DFT results

Formula	Symmetry	System	experiment	Theory	Theoretical lowest direct bandgap [eV]
BiSbSe₃	-	two-dimensional crystal, biaxial strain ε∥ = +2.25%	-	PBE0@PBE	1.992
magnesium germanium nitride (MgGeN₂)	P3m1, #156	(0001) plane strained biaxially by +1%	MgGeN2 (Pna21): band gap = 4.28 eV (film, optical transmittance)	HSE06	1.325
β-indium monoselenide	P6₃/mmc, #194	(0001) plane strained biaxially by +0.8%	unstrained InSe (P63/mmc): band gap = 1.34 eV (12 K, photoluminescence)	HSE06@PBE	0.825
ordered YIn₀.₅Ga₀.₅O₃	P6̄m2, #187	(0001) plane strained biaxially by +1%	-	HSE06@PBE	4.213
Mg2ZnO3	P-3m1	-1% uniaxial strain along [0001]	-	HSE06	5.133
ordered In₀.₂₅Ga₀.₅Al₀.₂₅Te	P3m1, #156	-	-	HSEsol	1.148
HgCdSTe	P3m1	-	-	HSE03	0.203
ordered Ba₀.₅Sr₀.₅ZrO₃	P4/mmm, #123	-	-	HSE06@PBE	5.171
calcium orthogermanate (Ca₂GeO₄)	P2₁/c, #14	-	-	PBE0	6.529
arsenic selenide (As₂Se₃)	-	two-dimensional crystal, uniaxially strained in-plane by +2.4%, normal to a shortest lattice vector, remaining dimensions unchanged	-	PBE0@PBE	1.941
GeHf₂N₄	P2₁/m, #11	-	-	HSE06	2.739
Ca₅OSe₄	I4/mmm, #139	pressure: 8 GPa	-	PBEsol	1.398
wurtzite zinc sulphide	P6₃mc, #186	(0001) plane strained biaxially by -2%	unstrained ZnS (2H, P63mc): band gap = 3.91 eV (2 K, gap at Gamma)	HSE06@PBE	3.238
LaLuSc₂O₆	P3̄m1, #164	(0001) plane strained biaxially by +0.5%	-	HSE06	4.836
Na₂HCl	R3̄m, #166	+3% (0001) biaxial strain, out-of-plane dimension fixed	-	PBE+D2	4.098
ordered In₀.₁₂₅Ga₀.₈₇₅P	P3m1, #156	-	-	LDA	0.837
NaLiGa2Se4	C2221	-	-	HSE06@PBE	2.821
TiSnS₄	P3̄m1, #164	-	-	GW (G₀W₀@PBE)	1.569
ordered CuIn₀.₇₅Al₀.₂₅O₂	C2/m, #12	(001) plane strained biaxially by -0.75%	-	PBEsol	0.780
BiSbSTe₂	-	two-dimensional crystal, biaxial strain ε∥ = +0.5%	-	PBE	1.036
SnSSe	-	sheet	-	PBEsol	1.358
zinc-blende cadmium selenide	-	+3% strain applied along the [001] axis	unstrained CdSe (sphalerite, F-43m): band gap = 1.7 eV (300 K, direct)	r2SCAN	0.962
tantala (Ta₂O₅)	Cmmm, #65	+1.6% strain applied along the [100] axis	unstrained Ta2O5 (Amm2): band gap = 4.0 eV (powder, diffuse reflectance)	HSE06@PBE	4.521
ordered In₀.₂₅Ga₀.₂₅Al₀.₅N	Pm, #6	-	-	LDA	1.723